DFT results

r2SCAN+rVV10 gives LiVN2 (I-42d) a computed widest gap near the Fermi level of 1.622 eV and a computed gap between filled and empty levels of 1.622 eV.
DD-r2SCANH gives P substituting for O (site 2 of 4) in SrBi2O4 (C2/m) (1 in 16) (remark: doubtful) a computed widest gap near the Fermi level of 2.224 eV.
r2SCANh predicts that an Os atom occupying a Fe lattice site in CeFe4B4 (P42/n, No. 86) (Os doping level: 12.5%) (remark: doubtful) has a computed widest gap near the Fermi level of 0.639 eV and a computed gap between filled and empty levels of 0.639 eV.
r²SCAN gives an I atom occupying a Br lattice site in H4CoO2Br2 (C2/m, No. 12) (substituted fraction x = 1/6) (remark: doubtful) a computed widest gap near the Fermi level of 1.635 eV.
HSE gives Sr3CoPtO6 (R-3c) (remark: doubtful) a computed widest gap near the Fermi level of 3.740 eV.
HSE predicts that a Li atom occupying a Mg lattice site (site 2 of 2) in Mg2ZnSn5O8 (Pmm2, No. 25) (substituted fraction x = 1/4) has a computed widest gap near the Fermi level of 1.482 eV and a computed gap between filled and empty levels of 0.000 eV.
mTASK predicts that BaSeS (Cmcm, No. 63) has a computed widest gap near the Fermi level of 2.157 eV and a computed gap between filled and empty levels of 2.157 eV.
HISS predicts that a neutral Ge-on-Ti antisite in TiGe3O8 (P2/m) (48-atom cell) has a computed widest gap near the Fermi level of 4.283 eV and a computed gap between filled and empty levels of 4.283 eV.
GW (G0W0 from r2SCAN) predicts that a Br atom occupying a Cl lattice site in Cs2TiF4Cl2 (C2/m, No. 12) (substituted fraction x = 1/8) has a computed widest gap near the Fermi level of 6.953 eV and a computed gap between filled and empty levels of 6.953 eV.
DD-RSH-CAM+SOC predicts that a Lu atom occupying an Y lattice site (next to 6 N and 2 O) in YTaN2O (Pmc21, No. 26) (substituted fraction x = 1/8) has a computed widest gap near the Fermi level of 2.665 eV and a computed gap between filled and empty levels of 2.665 eV. Measurements on undoped YTaN2O (alloy, Pnma) find a band gap of 2.1 eV (diffuse reflectance).
r²SCAN predicts that neutral O at an interstitial site in Sc2Ga2AlN5 (C2/m, No. 12) (supercell size: 30 atoms) has a computed widest gap near the Fermi level of 1.887 eV and a computed gap between filled and empty levels of 1.887 eV.
DD-PBE0 gives a P atom occupying an O lattice site (next to 2 Ca and 3 In) in CaIn2O4 (calcium indium oxide) (Cmcm, No. 63) (substituted fraction x = 1/16) (remark: doubtful) a computed widest gap near the Fermi level of 1.547 eV. In the lab, undoped CaIn2O4 (orthorhombic, Pnma) shows a band gap of 3.88 eV (powder, diffuse reflectance).
TASK gives InNbO4 (P2/c) a computed widest gap near the Fermi level of 4.382 eV and a computed gap between filled and empty levels of 4.382 eV.
DD-RSH-CAM gives a Na atom occupying a Si lattice site (site 3 of 3) in HP2-silicon(IV) sulfide (substituted fraction x = 1/12) (remark: doubtful) a computed widest gap near the Fermi level of 2.490 eV.
DD-r2SCANH predicts that a Fe atom occupying a Sc lattice site in ScNbO4 (scandium orthoniobate) (C2/m, No. 12) (substituted fraction x = 1/6) has a computed widest gap near the Fermi level of 5.271 eV, a computed gap between filled and empty levels of 5.271 eV, a net spin moment of the cell of 5 μB and a largest spin moment on one atom of 4.207 μB. In experiments on undoped ScNbO4 (monoclinic wolframite-type, P2/c), the band gap is 4.8 eV (powder, UV-vis diffuse reflectance).
HSE06+D3(BJ) gives V substituting for Os in OsCl4 (Cmmm) (1 in 6) a computed widest gap near the Fermi level of 1.609 eV, a computed gap between filled and empty levels of 1.609 eV, a net spin moment of the cell of 1 μB and a largest spin moment on one atom of 1.268 μB.
PBE0 predicts that MgVO3 (Cmcm, No. 63) has a computed widest gap near the Fermi level of 4.810 eV, a computed gap between filled and empty levels of 4.810 eV and a largest spin moment on one atom of 0.782 μB.
HSE predicts that Sn substituting for In (site 1 of 3) in In5Ga2N7 (I-4m2) (20% Sn) has a computed widest gap near the Fermi level of 0.204 eV and a computed gap between filled and empty levels of 0.000 eV.
HSE gives Cd6SeTe5 (C2, No. 5) a computed widest gap near the Fermi level of 0.843 eV and a computed gap between filled and empty levels of 0.843 eV.
HISS predicts that V substituting for Nb in NbOI3 (C2) (1 in 6) has a computed widest gap near the Fermi level of 1.460 eV and a computed gap between filled and empty levels of 1.460 eV.
HSE06+D3(BJ) predicts that an As atom occupying a Se lattice site (site 1 of 7) in In5Ga3TeSe7 (Pm, No. 6) (As doping level: 7.14%) has a computed widest gap near the Fermi level of 0.786 eV and a computed gap between filled and empty levels of 0.000 eV.
GGA-PBEsol gives a Sr atom occupying a Cs lattice site in ordered Cs0.5Rb0.5Au (Fm-3m, No. 225) (substituted fraction x = 1/8) (remark: doubtful) a computed widest gap near the Fermi level of 0.396 eV.
revPBE0 predicts that Ba2Hf3O8 (C2/m, No. 12) has a computed widest gap near the Fermi level of 6.610 eV and a computed gap between filled and empty levels of 6.610 eV.
r2SCAN50 predicts that CdHg2ZnTe4 (P-42m, No. 111) has a computed widest gap near the Fermi level of 3.180 eV and a computed gap between filled and empty levels of 3.180 eV.